Simulation summary

| crystal | symmetry | system | theory | remark | highest Γ-point phonon frequency [cm^-1] | measured |
|---|---|---|---|---|---|---|
| HfSrTeO6 | No. 149 | - | PBEsol | without LO-TO splitting | 673 | - |
| V2NbGa2 | P4/mbm | - | PET-OMat-S (machine-learned potential) | without LO-TO splitting | 330 | - |
| TaLu2N3O | No. 71 | - | MACE-MPA-0 (machine-learned potential) | without LO-TO splitting | 839 | - |
| Cu2TlCsCl4 | No. 23 | - | PET-MAD-S 1.6+D3(BJ) (machine-learned potential) | without LO-TO splitting | 391 | - |
| Ge3Si | No. 11 | -1% biaxial strain in the (001) plane | Tersoff (force field) | without LO-TO splitting | 505 | - |
| MnNaRb2H6 | No. 164 | - | BEEF-vdW | without LO-TO splitting | 1493 | - |
| Cu2Cs3I | No. 123 | - | LDA | without LO-TO splitting | 148 | - |
| Co5Nb3Ti2 | No. 123 | - | PET-OMat-S (machine-learned potential) | without LO-TO splitting | 277 | - |
| S | No. 139 | at 1 GPa | rVV10 | without LO-TO splitting | 702 | S (orthorhombic S8, Fddd) at ambient pressure: highest zone-centre phonon 470 cm⁻¹ (powder, Raman) |
| ZrTlAg3S4 | No. 215 | - | PBEsol | without LO-TO splitting | 385 | - |
| HfTiScN | No. 164 | - | HSE06 | without LO-TO splitting | 504 | - |
| AlNi2Ca | No. 123 | - | PBEsol | without LO-TO splitting | 290 | - |
| Na3GaTe4 | I-42m | - | PBEsol | without LO-TO splitting | 213 | - |
| C8H32B6CrO2 | No. 14 | at 6 GPa | rVV10 | not the ground state; without LO-TO splitting | 3118 | - |
| CuSnSb | F-43m | - | PBEsol | without LO-TO splitting | 117 | - |
| Cu4Ag3Rh | No. 139 | - | MACE-MPA-0 (machine-learned potential) | without LO-TO splitting | 201 | - |
| GaCoIrV | No. 216 | - | SevenNet-l3i5 (machine-learned potential) | without LO-TO splitting | 167 | - |
| RuSrTeO6 | No. 149 | - | PBEsol | without LO-TO splitting | 659 | - |
| TaAl2N3O | No. 71 | - | PBEsol | without LO-TO splitting | 995 | - |
| PdFe2B2 | No. 127 | - | r2SCAN | doubtful; without LO-TO splitting | 692 | - |
| AuCdBa6 | No. 139 | - | PET-MAD-S 1.6 (machine-learned potential) | without LO-TO splitting | 101 | - |
| CO2-III | - | +2.25% biaxial strain in the (010) plane, other dimensions held | r2SCAN+D3(BJ) | without LO-TO splitting | 2388 | CO2 (alpha-CO2 (cubic), Pa-3): highest zone-centre phonon 2344 cm⁻¹ (film, 65 K, infrared transmission spectroscopy) |
| InSe | - | sheet | r2SCAN | without LO-TO splitting | 227 | - |
| Ni2Pt5Co2Mn | No. 10 | - | PBEsol | without LO-TO splitting | 259 | - |
| Al5NiAgRh | No. 156 | - | MACE-MPA-0 (machine-learned potential) | without LO-TO splitting | 319 | - |
| C7H9N | No. 15 | at 6 GPa | HSE06+D3 | without LO-TO splitting | 3236 | - |
| AlRu6Si | No. 123 | - | PBEsol | without LO-TO splitting | 302 | - |
| HgZnSSe | R3m | +3% biaxial strain in the (0001) plane, other dimensions held | PET-MAD-S 1.6+D3(BJ) (machine-learned potential) | without LO-TO splitting | 256 | - |
| Al8Cu3Ti | No. 21 | - | PET-MAD-S 1.6 (machine-learned potential) | without LO-TO splitting | 427 | - |
| CdZnRb2As2 | No. 115 | - | PET-OMat-S (machine-learned potential) | without LO-TO splitting | 173 | - |
| W2Ru3Ni | Cm | - | MACE-MPA-0 (machine-learned potential) | without LO-TO splitting | 169 | - |
| GaBPAs | R3m | +2.4% biaxial strain in the (0001) plane | HSE06 | without LO-TO splitting | 728 | - |